First-principles data

Calculations on antifluorite Rh2As with r²SCAN yield a length of lattice vector a of 5.695 angstrom, a calculated density of 10.09 g/cm³ and an average nearest-neighbor distance of 2.466 angstrom. When Rh2As (Fm-3m) is measured, a = 5.675 Å (α, anti-CaF2 type (C1)).

With PBEsol, we obtain for SrAg4AsSb (R3m) (-2.4% uniaxial strain along [0001]) a length of lattice vector a of 4.620 angstrom, a unit-cell edge length c of 23.89 angstrom, a calculated density of 8.074 g/cm³, an average nearest-neighbor distance of 2.777 angstrom, a shortest As–neighbor distance in the first coordination shell of 2.640 angstrom and a distance from arsenic to the furthest atom in its first coordination sphere of 2.719 angstrom.

Calculations on MnP-type palladium monosilicide with PBE yield a length of lattice vector a of 5.616 angstrom, a b of 3.473 angstrom, a unit-cell edge length c of 6.173 angstrom, a calculated density of 7.420 g/cm³, an average nearest-neighbor distance of 2.456 angstrom and a shortest Pd–neighbor distance in the first coordination shell of 2.456 angstrom. When PdSi (Pnma) is measured, a = 5.599, b = 3.381, c = 6.133 Å (diffraction, on the paper's own axes) and the density is 7.693 g/cm³ (MnP type, X-ray density).

Calculations on a 2D form of SnBiSbTe4 with PBEsol yield a length of lattice vector a of 4.330 angstrom, a b of 7.518 angstrom, an average nearest-neighbor distance of 3.035 angstrom, a thickness t measured between outermost atomic centres of 11.12 angstrom, a shortest Sb–neighbor distance in the first coordination shell of 2.948 angstrom and a distance from antimony to the furthest atom in its first coordination sphere of 3.204 angstrom.